- ordered Cd0.75Zn0.25Te0.5S0.5 in Cmm2: PET-MAD-S 1.6+D3(BJ) (machine-learned potential) formation energy -0.68 eV per atom
- Na3WN3 in Cc: optB88-vdW (remark: doubtful: it includes the strain energy of another functional's geometry) formation energy -0.71 eV per atom [experimental value: formation enthalpy -358.7 kJ/mol (high-temperature calorimetry)]
- ordered YIn0.5Al0.5O3 in R3: MACE-MPA-0 (machine-learned potential) formation energy -2.98 eV per atom
- Pd4Se7S in R3: PET-OMat-S (machine-learned potential) formation energy -0.26 eV per atom
- RhPt in R-3m: SevenNet-l3i5 (machine-learned potential) formation energy -0.02 eV per atom
- ordered Sn0.5Ge0.5Te0.75Se0.25 in Cm: PBEsol formation energy -0.22 eV per atom
- ordered NbAs0.5P0.5 in Imm2: PET-OMat-S (machine-learned potential) formation energy -0.82 eV per atom
- Ta4Nb2CN2 in C2: PET-OMat-S (machine-learned potential) formation energy -0.80 eV per atom
- ordered Cs0.5K0.5GeI3 in R3m: r²SCAN formation energy -1.02 eV per atom
- CoPt2Ni2 in Imm2: PW91 (remark: doubtful: it includes the strain energy of another functional's geometry) formation energy -0.01 eV per atom
- RuCo5 in P2/m: PET-OMat-S (machine-learned potential) formation energy 0.11 eV per atom
- Y4BiSbS3 in P-6m2: r²SCAN (remark: doubtful: it includes the strain energy of another functional's geometry) formation energy -1.73 eV per atom
- NbMoGe2Si2 in Pm: PBE formation energy -0.31 eV per atom
- Al3PAsSb in Cm: r²SCAN (remark: doubtful: it includes the strain energy of another functional's geometry) formation energy -0.51 eV per atom
- CuPt-ordered In0.5Ga0.5Sb in R3m: PBE (remark: doubtful: it includes the strain energy of another functional's geometry) formation energy -0.11 eV per atom
- GeSb2S2Te2 in R3m, 2D sheet, number of layers: 1: PET-OMat-S (machine-learned potential) (remark: doubtful: it includes the strain energy of another functional's geometry) formation energy -0.14 eV per atom